We ran DFT-PBEsol on MgGeO3 (Cm) and found that its mean atomic volume is 10.9 Å³ per atom. Measurements on MgGeO3 (C2/c) find a volume of 10.88 Å³/atom (293 K, diffraction).
When AlInSb2 (P3m1) is calculated with DFT-PBE, the mean atomic volume is 32.9 Å³ per atom.